First-principles data

Compound	Symmetry	Case	Functional	Remark	Result	experimental value
ClFO₃Te₂	P1, no. 1	-	rev-vdW-DF2	doubtful: the cell and its end members may not have kept one structure	mixing energy relative to Te₂O₃F₂ and Te₂O₃Cl₂ in the P1̄ structure 13.91 meV/atom	-
Pd₂Se₂Y₇	Imm2, no. 44	(010)-oriented surface, 22.7 Å film	r2SCAN meta-GGA	-	surface energy 1.42 J/m^2	-
NbS₃Se₃W₂	P3m1, no. 156	Sb_Nb center, 1 in 4	rVV10	-	substitutional energy 4.36 eV	-
Al₂As₅Ga₄P	R3, no. 146	Te_As center (site 2 of 3), 1 in 20	GAM	doubtful: it includes the strain energy of another functional's geometry	substitutional energy 0.95 eV	-
Zn6S5Se	Cm	-	rev-vdW-DF2	-	calculated maximum bandgap in the neighbourhood of the Fermi energy 1.511 eV; calculated E_gap (HOMO-LUMO) 1.511 eV	-
Mg₂Pd₃Sc₃	P6₃/mcm, no. 193	neutral v_Sc center, 32-atom cell	DFT (PBEsol)	-	electronic DOS in a window of about ±0.4 eV centered on the Fermi energy 0.755 states/eV per atom	-
Ruddlesden-Popper O₄Sr₂Ti	-	(100)-oriented surface, 9.7 Å film	HISS	-	calculated band-gap energy 4.02 eV	bulk O4Sr2Ti (Ruddlesden-Popper n=1 layered perovskite, tetragonal, I4/mmm): band gap = 3.33 eV (powder, UV-Vis diffuse reflectance)
C₂Hf₄N₃Ti	Immm, no. 71	S_C center, 1 in 6	HISS	-	electronic DOS in a window of about ±0.4 eV centered on the Fermi energy 0.256 states/eV per atom	-
CdGa₁₃N₄P₁₀	C2, no. 5	-	r2SCAN meta-GGA	-	calculated maximum bandgap in the neighbourhood of the Fermi energy 0.416 eV; calculated E_gap (HOMO-LUMO) 0.000 eV	-
tetragonal BH₄Na	P4₂/nmc, no. 137	-	DFT (PBEsol)	-	average volume per atom 8.9 Å³ per atom	-
O₃W	R3̄c, no. 167	-	DD-r²SCANH	-	calculated band-gap energy 2.06 eV	O3W (P21/c): band gap = 2.7 eV (indirect)
CsMnInCl6	P312	-	DFT (PBEsol)	without LO-TO splitting	highest Γ-point phonon frequency 265 cm^-1	-